First-principles data

Compound & Symmetry & System & Theory & Computed E$_g$^dir [eV] & observed \\
\hline
C & Fd$\bar{3}$m & - & GW (G0W0 from PBE) & 7.321 & smallest direct gap = 7.4 eV (diamond, single crystal, 300 K, type IIa, optical) \\
BaMgC2O6 & R-3m & - & r²SCAN & 4.776 & - \\
anatase-type SnO2 & I41/amd & - & mBJ & 3.139 & SnO2 (rutile, P42/mnm): band gap = 3.5 eV \\
HfSe$_2$ & P2$_1$/c & -1% isotropic strain within the (100) plane & HSE06@PBE & 1.755 & unstrained HfSe2 (1T, P-3m1): smallest direct gap = 2.02 eV (reflectivity) \\
romarchite (SnO) & - & +1.6% isotropic strain within the (001) plane & revPBE+D3(BJ) & 1.736 & unstrained SnO (P4/nmm): smallest direct gap = 2.27 eV \\
tausonite (SrTiO$_3$) & - & biaxially strained by +1.5% in the (001) plane, cell otherwise fixed & GW (G0W0 from PBE) & 3.568 & unstrained SrTiO3 (cubic perovskite, Pm-3m): smallest direct gap = 3.75 eV \\
LiAlO$_2$ & P6$_3$/mmc & - & HSE06 & 5.471 & - \\
AlN & Fm$\bar{3}$m & -4.5% isotropic strain within the (110) plane & GW (G0W0 from PBE) & 7.708 & AlN (F-43m): smallest direct gap = 5.93 eV (film, spectroscopic ellipsometry) \\
3C-SiC & - & - & GW (G0W0 from PBE) & 5.577 & smallest direct gap = 6.0 eV (cubic, 300 K) \\
ZrGeO$_4$ & P2$_1$/c & - & HSE06 & 4.313 & - \\
MgCdZnO$_3$ & Cm & pressurized to 8 GPa & r²SCAN & 1.393 & - \\
Hf$_3$Si$_3$N$_8$ & C2 & pressurized to 20 GPa & HSE06@PBE & 2.907 & - \\